When Zn2SnGeN4 (space group Pc) (at 2.5 GPa) is calculated with PBE, the volume is 12.6 Å³/atom. We ran PBE+D3(BJ) on NbMoS$_4$ (space group R3m, #160) ([1-100] axis strained uniaxially by +1.6%) and found that its volume is 17.8 Å³/atom. We ran PBEsol on α-beryllium oxide and found that its volume is 6.9 Å³/atom. In experiments on BeO (P63mc), the volume is 6.90 Å³/atom (diffraction). When CuTe (copper monotelluride) (space group P6$_3$/mmc, #194) is calculated with MACE-MPA-0 (machine-learned potential), the volume is 25.7 Å³/atom. Experimentally, CuTe (Pmmn) has a volume of 21.37 Å³/atom (diffraction). When Ba2SnTiO6 (space group P4/mmm) (+1% uniaxial strain along [100]) is calculated with PET-OMat-S (machine-learned potential), the volume is 14.0 Å³/atom. When FePt$_2$Ni (space group Pmmm, #47) is calculated with SevenNet-l3i5 (machine-learned potential), the volume is 13.6 Å³/atom. We ran vdW-DF-cx on PbO (lead(II) oxide) (space group P6$_3$mc, #186) (remark: doubtful: it relaxed to a cell whose proportions differ from the given one's by over 8%) and found that its volume is 21.2 Å³/atom. When PbO (P4/nmm) is measured, the volume is 19.83 Å³/atom (295 K, diffraction). When WO$_2$Br (space group P4/mmm, #123) is calculated with PW91, the volume is 19.1 Å³/atom. When hexagonal close-packed titanium (under biaxial strain of -1% in the (0001) plane) is calculated with PBE, the volume is 17.1 Å³/atom. Measurements on unstrained Ti (P63/mmc) find a volume of 17.66 Å³/atom (diffraction). We ran MACE-MPA-0 (machine-learned potential) on MnCo$_6$Pt (space group P4/mmm, #123) (under biaxial strain of +1.5% in the (100) plane) and found that its volume is 12.0 Å³/atom. We ran PBEsol on TiO2 (space group P42/nmc) and found that its volume is 9.7 Å³/atom. As measured, TiO2 (P42/mnm) has a volume of 10.41 Å³/atom (diffraction). We ran PET-OMat-S (machine-learned potential) on Ti$_2$NbN$_3$ (space group P-3m1, #164) and found that its volume is 10.1 Å³/atom. When TaMoCo$_4$ (space group F-43m, #216) is calculated with PBEsol, the volume is 12.0 Å³/atom. When Si$_2$CGe (space group R3m, #160) is calculated with PBEsol, the volume is 15.7 Å³/atom. We ran SevenNet-l3i5 (machine-learned potential) on Mg$_2$GeZnO$_4$ (space group R3m, #160) and found that its volume is 10.6 Å³/atom. We ran CHGNet 0.3.0+D3(BJ) (machine-learned potential) on PbSiP$_2$ (space group P3m1, #156) (at 4 gigapascals) (remark: doubtful: it relaxed to a cell whose proportions differ from the given one's by over 8%) and found that its volume is 21.7 Å³/atom.